First-principles data

Measurements on NaF (Fm-3m) find a band gap of 11.5 eV. When rocksalt sodium fluoride (space group Fm$\bar{3}$m, cubic) is calculated with HSE03, the calculated minimum direct energy gap is 8.618 eV.